Crystal	Space group	Case	Functional	Remark	Bulk elastic modulus [GPa]	experiment
cubic PbLi3	#225	-	MACE-MPA-0 (machine-learned potential)	-	22	-
trigonal SnAl2SrO6	#164	-	MACE-MPA-0 (machine-learned potential)	-	147	-
Cu3Au-type Pt3Ti	-	fixed VPt3 cell	PBEsol	-	301	-
orthorhombic Zr3Hf	#47	-	PET-OMat-S (machine-learned potential)	-	86	-
monoclinic lithium chromium oxide	#12	-	PET-OMat-S (machine-learned potential)	doubtful	122	LiCrO2 (R-3m): bulk modulus = 161 GPa
monoclinic RuTaS4	#14	-	MACE-MPA-0 (machine-learned potential)	-	145	-
Ba2SrZr3O9	P4/mmm	-	MACE-MPA-0 (machine-learned potential)	-	152	-
wurtzite aluminium phosphide	-	-	PET-MAD-S 1.6 (machine-learned potential)	-	82	AlP (F-43m): bulk modulus = 95 GPa
rhodium metal	-	-	WC	-	291	bulk modulus = 270.4 GPa (298 K, isothermal)
InAlPSb	Pmm2	-	PET-MAD-S 1.6 (machine-learned potential)	-	58	-
VCoSi	F-43m	-	PET-OMat-S+D3(BJ) (machine-learned potential)	-	192	-
TaCu2Al	P4mm	-	PET-OMat-S (machine-learned potential)	-	145	-
simple cubic Ge	Pm-3m	-	GFN1-xTB (tight binding)	-	100	Ge (phase not stated): bulk modulus = 76.5 GPa (single crystal, 77.2 K, from single-crystal elastic constants)
tetragonal AlSc4N5	#139	-	PBE	-	201	-
cubic lithium bismuthide	-	-	SevenNet-0 (machine-learned potential)	-	29	-
tetragonal AlGaFe2	#123	-	PBE	-	177	-
tetragonal SnCa2PCl3	#123	-	PET-OMat-S (machine-learned potential)	-	41	-
beta-indium monoselenide	-	-	PBE+D4+SOC	-	28	InSe (3-layer polytype, R3m): bulk modulus = 35 GPa (ultrasonic measurement)
orthorhombic IrTh	#63	-	PBEsol	-	148	-
orthorhombic zirconium orthosilicate	#65	-	PET-MAD-S 1.6 (machine-learned potential)	-	251	ZrSiO4 (zircon, I41/amd): bulk modulus = 223.9 GPa (298 K, adiabatic)
tetragonal Ti2HfPb3O9	#99	-	SevenNet-l3i5 (machine-learned potential)	-	57	-
CuPtNiAl3	Amm2	-	PET-OMat-S (machine-learned potential)	-	151	-
Ga2CO	P-6m2	-	MACE-MPA-0 (machine-learned potential)	-	163	-
orthorhombic Mo2Nb2Ge3Si5	#38	-	MACE-MPA-0 (machine-learned potential)	-	186	-
tetragonal In2AgCoBa	#107	-	SevenNet-0 (machine-learned potential)	-	46	-
trigonal Zn4SSeTe2	#156	-	MACE-MPA-0 (machine-learned potential)	-	48	-
Tl2PBr	P4/mmm	-	SevenNet-0 (machine-learned potential)	-	42	-
elemental silver	-	-	PBE+rVV10L	-	102	bulk modulus = 100 GPa (approximate value)
MgS	Fm-3m	on the lattice of MgSe	r2SCAN	-	41	unstrained MgS (Fm-3m): bulk modulus = 78.9 GPa
Cs2NaInF6	Fm-3m	-	LDA	-	54	-
tetragonal MoWO6	#123	-	CHGNet 0.3.0 (machine-learned potential)	-	199	-
cubic Ru2WLi	#225	-	MACE-MPA-0 (machine-learned potential)	-	239	-